Computed values

According to DFT (PBEsol), TaVSiC3 (P3m1) has a theoretical electronic band gap of 0.0 eV.
According to HISS, TaCuSe2 (P6_3mc) has a mean atomic volume of 19 Å3/atom.
At the PET-OMat-S+D3(BJ) (machine-learned potential) level, ordered Cs1.5K0.5AgP (Pm) shows a Voigt–Reuss–Hill shear modulus of 8.68 GPa, a polycrystalline Young's modulus (Hill) of 22.31 GPa, a Poisson's ratio (Hill) of 0.285, a vL (polycrystal) of 2.514 km/s, an aggregate shear-wave velocity VS of 1.379 km/s and a θD^el of 143.4 K.
At the DFT (LDA) level, Ti3AlC (Pm-3m) shows a mean atomic volume of 14 Å3/atom.
At the hybrid DFT (HSE06) level, niobium diarsenide (P6_422) shows a mean atomic volume of 16 Å3/atom. Measurements on NbAs2 (C2/m) find a volume of 18.01 Å³/atom (295 K, diffraction).
According to DFT (PBEsol), La2GaSi2Ge (P-6m2) (on the lattice of La2GaAl2Ge) has a DOS within ~0.2 eV of EF of 0.609 states/eV per atom, an intraband plasma frequency ωp (isotropic average) of 4.269 eV, an in-plane Drude plasma frequency of 4.625 eV, a c-axis Drude plasma frequency of 3.449 eV, an orientationally averaged ρλ figure of merit of 14.82 10⁻¹⁶ Ω m² and a basal-plane ρλ of 13.23 10⁻¹⁶ Ω m².
According to DFT (PBEsol), calcium oxide (-1% biaxial strain in the (111) plane) has a softest optical mode frequency at q = 0 (negative if unstable) of 285.9 cm-1.
At the DFT (r2SCAN) level, BaAuGe2 (R-3m) shows a D_calc of 8.033 g/cc, an average nearest-neighbor distance of 2.820 angstrom, a lattice constant a of 4.345 angstrom, a unit cell dimension c of 18.18 angstrom and an Au-site bond length averaged over the 6 nearest neighbours of 2.657 angstrom.
At the DFT (PBEsol) level, GeSn4C (Cm) shows a DOS within ~0.2 eV of EF of 0.148 states/eV per atom.
According to mBEEF, Ti2Ga (Immm) (remark: doubtful: it includes the strain energy of another functional's geometry) has an E_form of -0.4 eV atom⁻¹. Experimentally, Ti2Ga (P63/mmc) has a formation enthalpy of -117 kJ/mol, or -0.4042 eV/atom (powder, 298 K, direct synthesis calorimetry).
At the PET-OMat-S (machine-learned potential) level, ScBrI2 (P2_1/m) (remark: doubtful: it relaxed to a cell whose proportions differ from the given one's by over 8%) shows an E_form of -1.5 eV atom⁻¹.
At the GW (G0W0 from HSE06) level, B2PSb (R3m) shows a theoretical minimum direct band gap of 1.909 eV.
According to DFT (PBEsol), wurtzite beryllium telluride (P6_3mc) (+1.5% biaxial strain in the (11-20) plane) has a mean atomic volume of 23 Å3/atom.
According to DFT (r2SCAN), BaCrF6 (R-3m) (+0.5% biaxial strain in the (0001) plane) has a magnetization M of 0.2 Bohr magnetons per atom.
According to vdW-DF3-opt1, 1T-TiS2 (P-3m1) (+2% uniaxial strain along [11-20]) has a theoretical electronic band gap of 0.0 eV. In experiments on unstrained TiS2 (1T, P-3m1), the band gap is 0.17 eV.
At the HLE16 level, SrSiP2 (I-42d) shows an average electronic part of the relative permittivity of 7.726 and a n∞ (orientational average) of 2.780.
According to DFT (r2SCAN), Cs2NaAlBr6 (Fm-3m) has a highest Γ-point phonon frequency of the simulation cell of 275.7 cm-1.
At the PET-OMAD-S+D3(BJ) (machine-learned potential) level, Ag2ZnSnS4 (Pc) (remark: without LO-TO splitting) shows a highest Γ-point phonon frequency of 357 cm-1.
According to SevenNet-0+D3(BJ) (machine-learned potential), CaC4Se4 (I4_1/amd) has a mean atomic volume of 26 Å3/atom.
According to HSEsol, orthorhombic OsB2 (Pmmn) has a DOS within ~0.2 eV of EF of 0.131 states/eV per atom.
According to WC, RbSrSb (P4/nmm) has an electron effective mass of 0.21 mₑ.
At the AM05 level, HgMn3Se3Te (P3m1) (remark: not the ground state) shows a magnetization M of 1.9 Bohr magnetons per atom.
According to PET-OMat-S (machine-learned potential), MgIr2In (P4/mmm) has a softest optical mode frequency at q = 0 (negative if unstable) of 63.72 cm-1.
At the DFT (r2SCAN) level, manganese aluminum boride MAB phase (Cmmm) (+1% biaxial strain in the (001) plane) (remark: without LO-TO splitting) shows a highest Γ-point phonon frequency of 894 cm-1.
At the DFT (r2SCAN) level, Na3TaS2Se2 (Fmm2) shows an electron effective mass of 1.54 mₑ.
According to DFT (r2SCAN), PtSe2 (Fd-3m) (on the lattice of PtS2) has an average nearest-neighbor distance of 2.476 angstrom and a Se-site bond length averaged over the 3 nearest neighbours of 2.476 angstrom.
According to DFT (r2SCAN), Ti3ZnIn2 (P4/mmm) has a mean atomic volume of 18 Å3/atom.
According to DFT (r2SCAN), Al3PAsSb (Cm) (+2.25% shear strain between [010] and [001]) has an E_strained − E_unstrained of 1.700 meV atom⁻¹ and a shearing stress of 1.004 GPa.
According to B3PW91, CuZn2AlS4 (I-4) has a theoretical minimum direct band gap of 3.252 eV.
According to hybrid DFT (HSE06), CuCd2GaSe4 (I-4) (-3.6% biaxial strain in the (110) plane, other dimensions held) has a theoretical minimum direct band gap of 1.373 eV, an E_strained − E_unstrained of 28.77 meV atom⁻¹ and a mean in-plane normal stress in the tension-positive convention of -5.435 GPa.
At the hybrid DFT (HSE06) level, ordered In0.2Ga0.2Al0.6N (R3m) shows a theoretical electronic band gap of 2.4 eV.
According to DFT (PBEsol), ordered In0.8Ga0.2P0.8Sb0.2 (Imm2) has a θD^el of 274.6 K.